Calculated properties

InGaAlP3 in Imm2 (constrained to the InGaAlAs3 lattice) was studied in DFT-PBEsol, where its calculated Eg^dir equals 0.814 eV.

Within DFT-r2SCAN, ZnCu in P4mm (remark: doubtful) is found to have a density of states within about 0.2 eV of the Fermi energy of 0.228 states/eV per atom.

Within DFT (LDA), TiHfMoSi6 in P2 (remark: doubtful: it includes the strain energy of another functional's geometry) is found to have a ΔEf of -0.6 eV atom⁻¹.

Within DFT-PBEsol, Ba3Hf2SnO9 in P-3m1 is found to have a ΔEf of -3.1 eV atom⁻¹.

CdZnSnO4 in Pmma (+3% uniaxial strain parallel to [001]) was studied in DFT-PBEsol, where its electron effective mass m* equals 0.14 m₀.

Within SCAN, In5Al2PAs6 in Imm2 (remark: doubtful: it includes the strain energy of another functional's geometry) is found to have a ΔEf of -0.4 eV atom⁻¹.

InSc3N4 in Pmm2 was studied in PBEsol0, where its calculated Eg^dir equals 3.002 eV.

In experiments on Ge (Fd-3m) at ambient pressure, the volume is 22.63 Å³/atom (diffraction). diamond-cubic germanium (under 2.5 GPa) was studied in Tersoff (force field), where its volume per atom equals 22 A^3/atom.

Ga4TeSe3 in P3m1 (+0.5% uniaxial strain along [0001]) was studied in SevenNet-0+D3(BJ) (machine-learned potential) (remark: without LO-TO splitting), where its highest Γ-point phonon frequency equals 282 cm⁻¹.

Within PET-OMAD-S (machine-learned potential), Ta5VN6 in Cm is found to have a volume per atom of 11 A^3/atom.

In3AlO6 in R-3 (ordered R3 structure with 12% unlike-atom pairs) was studied in DFT (LDA) (remark: doubtful: it includes the strain energy of another functional's geometry), where its energy relative to the R3 ordering with 50% unlike pairs equals 25.97 meV per atom.

Within DFT-PBEsol, La2FeCoSi2 in P-4m2 (-2.25% biaxial strain in the (001) plane, other dimensions held) is found to have a mean NN distance of 2.505 Å, a minimum first-shell distance around Fe of 2.264 Å and a maximum distance from Fe to its first-shell neighbors of 2.264 Å.

PbSiCSn in Pmm2 was studied in DFT-PBE, where its ΔEf equals 0.4 eV atom⁻¹.

LiBiTi2O6 in P4/mmm was studied in SevenNet-l3i5 (machine-learned potential), where its ΔEf equals -2.3 eV atom⁻¹.

Within DFT-PBE, Ga3NO3 in P63/m (+1% biaxial strain in the (0001) plane) (remark: doubtful: the gap is so narrow that the bands may be crossed or inverted) is found to have a calculated Eg^dir of 0.068 eV.

A freestanding sheet of gallium(III) antimonide was studied in DFT-HSE06 (remark: doubtful: this k-mesh is coarse for a metal), where its WF equals 5.3 eV.

Within DFT-PBEsol, Pb2SeS in P-4m2 is found to have a volume per atom of 37 A^3/atom.

AgNaCl2 in R-3m was studied in HSE06@PBE, where its calculated Eg^dir equals 4.165 eV.

Ac2ZnGe in Fm-3m was studied in DFT-r2SCAN, where its density of states within about 0.2 eV of the Fermi energy equals 0.766 states/eV per atom, its average electron speed at the Fermi level equals 4.128 10⁵ m/s, its shear modulus (VRH average) equals 22.35 GPa, its polycrystalline Young's modulus (Hill) equals 58.30 GPa, its stiffness matrix element C11 equals 73.13 GPa and its stiffness matrix element C12 equals 37.81 GPa.

Measurements on ScN (Fm-3m) find a volume of 11.39 Å³/atom (diffraction). rock salt scandium(III) nitride in Fm-3m was studied in DFT-PBE, where its volume per atom equals 12 A^3/atom.

Ta2N2PCl in Pc was studied in PET-MAD-S 1.6 (machine-learned potential), where its ΔEf equals -0.9 eV atom⁻¹.

NiCu2Al6 in P-3m1 was studied in PET-OMat-S (machine-learned potential), where its bulk modulus B0 equals 96 GPa.

When unstrained BaTiO3 (perovskite, P4mm) is measured, the density is 6.02 g/cm³. When unstrained BaTiO3 (rhombohedral, R3m) is measured, a = 5.656, c = 6.951 Å (hexagonal axes). rhombohedral barium titanium oxide (+1% (0001) biaxial strain) was studied in DFT-PBE, where its a-axis lattice constant equals 5.806 Å, its unit cell dimension c equals 7.081 Å, its ρ equals 5.620 g cm⁻³, its mean NN distance equals 2.056 Å, its minimum first-shell distance around Ti equals 1.870 Å and its maximum distance from Ti to its first-shell neighbors equals 1.870 Å.

Within DFT-PBE, NaVO2 in C2/m is found to have a magnetization M of 0.0 μB/atom.

Within MACE-MPA-0+D3(BJ) (machine-learned potential), AuGaCl4 in C2/m is found to have a min. optical phonon freq. at Γ (imag. as negative) of -36.28 cm⁻¹.

In6PAs5 in P3m1 was studied in DFT-r2SCAN (remark: doubtful: so small a gap may close between the k-points), where its calculated E_gap equals 0.0 eV.

Within PET-OMat-S (machine-learned potential), TaGe in F-43m is found to have a volume per atom of 25 A^3/atom.

Within DFT-PBEsol, Ga4PAs2Sb in P1 (ordered P1 structure with 80% unlike-atom pairs) is found to have a volume per atom of 23 A^3/atom.

CuAu-ordered GaAlAs2 in P-4m2 (-2% (001) biaxial strain) was studied in PET-OMat-S (machine-learned potential), where its strain energy equals 6.395 meV per atom and its mean biaxial stress (tension positive) equals -2.212 GPa.

NaLaZr2O6 in P4/mmm (under 2 GPa) was studied in SevenNet-0 (machine-learned potential), where its volume per atom equals 14 A^3/atom.

Within DFT (LDA), AgCuCl2 in P3m1 is found to have a bulk modulus B0 of 55 GPa.

Within vdW-DF-cx, Hf2GeSiO8 in I-4 (remark: doubtful: it includes the strain energy of another functional's geometry) is found to have a ΔEf of -3.0 eV atom⁻¹.